Computed values

[GGA-PBEsol] ordered PbSe₀.₅S₀.₅, isolated sheet: EA = 3.14 eV
[PBE+D3] AlB₂N₂P (Imm2, orthorhombic), (100) surface plane, 7.7 Å thick film: density of states within about 0.2 eV of the Fermi energy = 0.142 states/eV per atom
[GGA-PBEsol] ordered Hf₀.₅Ti₀.₅N (P4/mmm, tetragonal), (110) surface plane, 8.8 Å thick film: mean NN distance = 2.101 angstrom, slab thickness between the outermost nuclei = 6.686 angstrom, closest atom–atom distance = 2.002 angstrom
[PET-OMat-S (machine-learned potential)] breithauptite (nickel antimonide), (112̄0) surface plane, 5.9 Å thick film: surface energy σ = 0.96 J m-2
[EAM (force field)] B2 FeCo (Pm-3m), (110) surface, 8.0 Å film: surface energy σ = 1.75 J m-2
[GGA-PBEsol] KLiZnS2 (I-4m2), (100) surface, 3.9 Å film: surface energy σ = 0.39 J m-2
[DFT-LDA] MnZnPCl (R3m, rhombohedral) (remark: not the ground state): maximum site-projected spin moment = 4.132 Bohr magnetons
[GGA-PBE] ZrTiN2 (P4/mmm), (110) surface, 11.0 Å film: density of states within about 0.2 eV of the Fermi energy = 0.409 states/eV per atom
[revPBE] ordered W₀.₅Mo₀.₅S₂ (Cmmm, orthorhombic): density of states within about 0.4 eV of the Fermi energy = 0.612 states/eV per atom
[MACE-MPA-0+D3(BJ) (machine-learned potential)] GaAl₂P₃ (Imm2, orthorhombic): V/N = 20.2 Å3/atom
[GGA-PBE] MnFe₆ (C2/m, monoclinic), (100) surface plane, 10.1 Å thick film (remark: doubtful): WF = 4.34 eV
[GGA-PBE] InGaAlP₃ (Cm, monoclinic), (010) surface plane, 4.0 Å thick film: EA = 3.65 eV
[DFT-LDA] rutile osmium dioxide, (001) surface plane, 11.2 Å thick film: WF = 4.47 eV
[GGA-PBEsol] α-cristobalite SiO2 (P41212): single-crystal elastic constant C44 = 70.58 GPa [experiment: C44 = 67.2 GPa (single crystal, Brillouin scattering)]
[PET-OMat-S (machine-learned potential)] CoNi₃Si₈ (Pm3̄m, cubic), Zn_Ni defect, 1 in every 6 substituted: substitution energy = 3.00 eV
[HSE] ordered Sr₀.₅Ca₀.₅TiO₃ (I4̄2m, tetragonal), (100) surface plane, 5.4 Å thick film: EA = 1.68 eV